Calculated properties

DFT-LDA run on PbY2CdO6 (R3, rhombohedral), in the CdBi2PbO6 lattice finished: calculated lowest direct bandgap = 1.458 eV
HSE06 hybrid DFT run on HgCu2GeS2Te2 (Fmm2, orthorhombic), -1.6% biaxial strain parallel to (010) (remark: doubtful) finished: calculated lowest direct bandgap = 0.630 eV
DFT-LDA run on ordered Mg0.5Cd0.25Zn0.25O (R-3m, rhombohedral), uniaxial [0001] strain of +1% finished: calculated lowest direct bandgap = 1.731 eV
MN12-SX run on 4H-SiC, -1.5% biaxial strain parallel to (10-10) finished: calculated lowest direct bandgap = 4.431 eV [measured: unstrained SiC (cubic, F-43m): smallest direct gap = 6.0 eV (300 K)]
r2SCAN meta-GGA run on AlLuO3 (Imma, orthorhombic) finished: calculated lowest direct bandgap = 5.175 eV
PBEsol+D3 run on ordered In0.2Ga0.8P0.2As0.8 (R3m, rhombohedral), +1.5% biaxial strain parallel to (0001) (remark: doubtful: the gap is so narrow that the bands may be crossed or inverted) finished: calculated lowest direct bandgap = 0.073 eV
HSE06 hybrid DFT run on anatase TiO2, +1.6% biaxial strain parallel to (001) finished: calculated lowest direct bandgap = 3.812 eV [measured: unstrained TiO2 (anatase, I41/amd): smallest direct gap = 3.5 eV]
optB88-vdW run on ScK2SbTe3S (Pm, monoclinic) finished: calculated lowest direct bandgap = 1.491 eV
WC run on TlHBr (Immm, orthorhombic) finished: calculated lowest direct bandgap = 2.750 eV
HSE06 hybrid DFT run on γ-Sr2GeSe4, -0.75% biaxial strain parallel to (001) finished: calculated lowest direct bandgap = 2.700 eV [measured: unstrained Sr2GeSe4 (Ama2): band gap = 2.0 eV (optical)]
HSE06 hybrid DFT run on CaBa2Na3P2Sb (Amm2, orthorhombic) finished: calculated lowest direct bandgap = 1.587 eV
HSE06 hybrid DFT run on ordered K0.5Li2.5Bi (P3m1, trigonal) finished: calculated lowest direct bandgap = 0.393 eV
GLLB-SC run on ReK2RbO4 (I-4, tetragonal), P = 5 GPa finished: calculated lowest direct bandgap = 3.858 eV
HSE06 hybrid DFT run on YLaCN2O2 (P3m1, trigonal) finished: calculated lowest direct bandgap = 5.145 eV
HSE06 hybrid DFT run on GeO2 (P21/c, monoclinic) finished: calculated lowest direct bandgap = 5.578 eV [measured: GeO2 (rutile, P42/mnm): band gap = 4.68 eV]
LAK run on Zn3S2Te (P63mc, hexagonal) finished: calculated lowest direct bandgap = 1.022 eV
r²SCAN+D3(BJ)-ATM run on HfBaAs2O8 (C2/m, monoclinic) finished: calculated lowest direct bandgap = 4.947 eV
TASK run on KSbO2 (C2/c) finished: calculated lowest direct bandgap = 3.154 eV
PBEsol0 run on In2ScN3 (P-3m1, trigonal), -2.25% (0001) biaxial strain, out-of-plane dimension fixed finished: calculated lowest direct bandgap = 3.107 eV
HSE06 hybrid DFT run on K2SeI4 (I4/mmm) finished: calculated lowest direct bandgap = 2.551 eV
MS2 run on Ta2O5 (C2/m, monoclinic), P = 9 GPa finished: calculated lowest direct bandgap = 2.334 eV [measured: Ta2O5 (Amm2) at ambient pressure: band gap = 4.0 eV (powder, diffuse reflectance)]
HISS run on CuPN2 (I-42d, tetragonal), -3.6% strain along the [001] axis, no transverse cell relaxation finished: calculated lowest direct bandgap = 4.353 eV
HISS+SOC run on LiSrSb (P-6m2, hexagonal) finished: calculated lowest direct bandgap = 1.689 eV, m_h* (harmonic average over directions) = 0.361 m_e, Hill shear modulus = 24.53 GPa, Hill-averaged Young's modulus = 59.41 GPa, elastic tensor component C11 = 82.38 GPa, elastic tensor component C12 = 19.22 GPa
HSE06 hybrid DFT run on Ga2ZnSiAs4 (I-42m, tetragonal), +1% biaxial strain parallel to (100) finished: calculated lowest direct bandgap = 1.512 eV, total energy per atom referenced to zero strain = 1.721 meV atom⁻¹, average in-plane stress (σ_xx + σ_yy)/2 (tensile > 0) = 1.220 GPa